First-principles data

formula & symmetry & case & method & result & experiment \\
\hline
monoclinic ordered Sn0.25Ge0.75Te & #6 & neutral Te on the Ge site (site 2 of 3), 32-atom cell, from the pure elements & r2SCAN+rVV10 & E_f 1.0 eV & - \\
monoclinic Sr2CoWO6 & #14 & - & DFT (PBEsol) & density of states within about 0.4 eV of the Fermi energy 0.339 states/eV per atom; spin polarisation near the Fermi level -87.15 %; largest local magnetic moment (spin contribution) 2.562 μB & ordered moment 2.35 μB (powder, for Co, 4 K, neutron diffraction) \\